{"formula": "Al3Sb2As", "sg": "Cmcm", "xc": "mBEEF", "average DOS within approximately ±0.4 eV of the Fermi level [states/eV per atom]": 0.308}
{"formula": "Sr3FeRuO8", "sg": "R3m", "xc": "DFT (LDA)", "average DOS within approximately ±0.4 eV of the Fermi level [states/eV per atom]": 0.554, "degree of spin polarisation around EF [%]": 31.24, "highest spin moment of any atom [μ_B]": 2.580}
{"formula": "Ti3Re8Al", "sg": "P3m1", "xc": "LAK", "average DOS within approximately ±0.4 eV of the Fermi level [states/eV per atom]": 0.705}
{"formula": "Zr27O49", "sg": "P3m1", "case": "+1.6% biaxial strain in the (11-20) plane, other dimensions held", "xc": "DFT-r2SCAN", "remark": "doubtful: the cells may differ in a second way, such as a distortion that only some of them made, so their differences needn't come from the stated change", "average DOS within approximately ±0.4 eV of the Fermi level [states/eV per atom]": 0.128, "energy difference ΔE with respect to the unstrained lattice [meV atom⁻¹]": 10.88, "mean in-plane normal stress in the tension-positive convention [GPa]": 7.609}
{"formula": "Ag2SiTe3", "sg": "Cm", "xc": "DFT (LDA)", "average DOS within approximately ±0.4 eV of the Fermi level [states/eV per atom]": 0.396}
{"formula": "VZnHgGa", "sg": "Amm2", "xc": "DFT-HSE06", "average DOS within approximately ±0.4 eV of the Fermi level [states/eV per atom]": 0.261}
{"formula": "MgAgZn2S4", "sg": "Ama2", "xc": "mBEEF", "average DOS within approximately ±0.4 eV of the Fermi level [states/eV per atom]": 0.392}
{"formula": "La12PdAuIn4", "sg": "P-62m", "xc": "r2SCAN+rVV10", "average DOS within approximately ±0.4 eV of the Fermi level [states/eV per atom]": 1.128}
{"formula": "C8H6N2O2Te4", "sg": "P-1", "case": "biaxial ε∥ = -3%, (010) plane", "xc": "r2SCAN+D3(BJ)", "average DOS within approximately ±0.4 eV of the Fermi level [states/eV per atom]": 0.084, "energy difference ΔE with respect to the unstrained lattice [meV atom⁻¹]": 3.677, "mean in-plane normal stress in the tension-positive convention [GPa]": -1.511}
{"formula": "WNb2S2Se2Te2", "sg": "P3m1", "xc": "r2SCAN+rVV10", "average DOS within approximately ±0.4 eV of the Fermi level [states/eV per atom]": 0.581}
{"formula": "Sc4Mn2Fe2Si3Ge", "sg": "Pm", "case": "biaxial ε∥ = +3%, (010) plane", "xc": "HSE12", "average DOS within approximately ±0.4 eV of the Fermi level [states/eV per atom]": 0.263, "degree of spin polarisation around EF [%]": -41.69, "highest spin moment of any atom [μ_B]": 4.067}
{"formula": "HfNbCS", "sg": "P-3m1", "xc": "TPSS", "average DOS within approximately ±0.4 eV of the Fermi level [states/eV per atom]": 0.325}
{"formula": "Y2Ru3RhB4C2", "sg": "C222", "xc": "DFT (LDA)", "remark": "doubtful: the average over energy may be far from the value at the Fermi level itself, and can even change the other way", "average DOS within approximately ±0.4 eV of the Fermi level [states/eV per atom]": 0.695}
{"formula": "In4SbAs3Ge4S4", "sg": "R3m", "xc": "DFT-r2SCAN", "average DOS within approximately ±0.4 eV of the Fermi level [states/eV per atom]": 0.053}
{"formula": "PuRuB4", "sg": "Cmmm", "xc": "DFT (LDA)", "remark": "not the ground state", "average DOS within approximately ±0.4 eV of the Fermi level [states/eV per atom]": 0.928, "degree of spin polarisation around EF [%]": 67.96, "highest spin moment of any atom [μ_B]": 4.393}
{"formula": "UGa", "sg": "P-6m2", "xc": "LDA (VWN)", "average DOS within approximately ±0.4 eV of the Fermi level [states/eV per atom]": 1.975}
{"formula": "MgCu2ZnO4", "sg": "C2", "xc": "DFT (LDA)", "average DOS within approximately ±0.4 eV of the Fermi level [states/eV per atom]": 0.483, "highest spin moment of any atom [μ_B]": 0.000}
{"formula": "PdCo2PtGe2", "sg": "Amm2", "case": "under 4.5 GPa", "xc": "vdW-DF2", "average DOS within approximately ±0.4 eV of the Fermi level [states/eV per atom]": 0.681, "highest spin moment of any atom [μ_B]": 1.075}
{"formula": "hcp cobalt", "case": "↑↓↑↓ spin order", "xc": "PBEsol+SOC", "average DOS within approximately ±0.4 eV of the Fermi level [states/eV per atom]": 2.596, "highest spin moment of any atom [μ_B]": 0.000, "relative energy vs. the run started with all spins parallel [meV per Co atom]": 189.0, "lab value": "Co (P63/mmc): ordered moment = 1.71 μB (powder, for Co)"}
{"formula": "Zn3Ge", "sg": "Immm", "xc": "BEEF-vdW", "average DOS within approximately ±0.4 eV of the Fermi level [states/eV per atom]": 0.296}
{"formula": "Mn3GeSn2", "sg": "P6/mmm", "case": "spins ferromagnetic", "xc": "TPSS", "average DOS within approximately ±0.4 eV of the Fermi level [states/eV per atom]": 0.573, "degree of spin polarisation around EF [%]": -19.76, "highest spin moment of any atom [μ_B]": 2.351}
{"formula": "Mg8Pt4Pd2ZnAu", "sg": "P2/m", "xc": "DFT-PBEsol", "average DOS within approximately ±0.4 eV of the Fermi level [states/eV per atom]": 0.345}
{"formula": "Ba3La6CoIr2", "sg": "P-31m", "xc": "DFT-HSE06", "average DOS within approximately ±0.4 eV of the Fermi level [states/eV per atom]": 0.877}
{"formula": "Co4IrPtNi2Al8", "sg": "Fmm2", "xc": "DFT-PBEsol", "average DOS within approximately ±0.4 eV of the Fermi level [states/eV per atom]": 0.529, "degree of spin polarisation around EF [%]": 2.94, "highest spin moment of any atom [μ_B]": 0.366}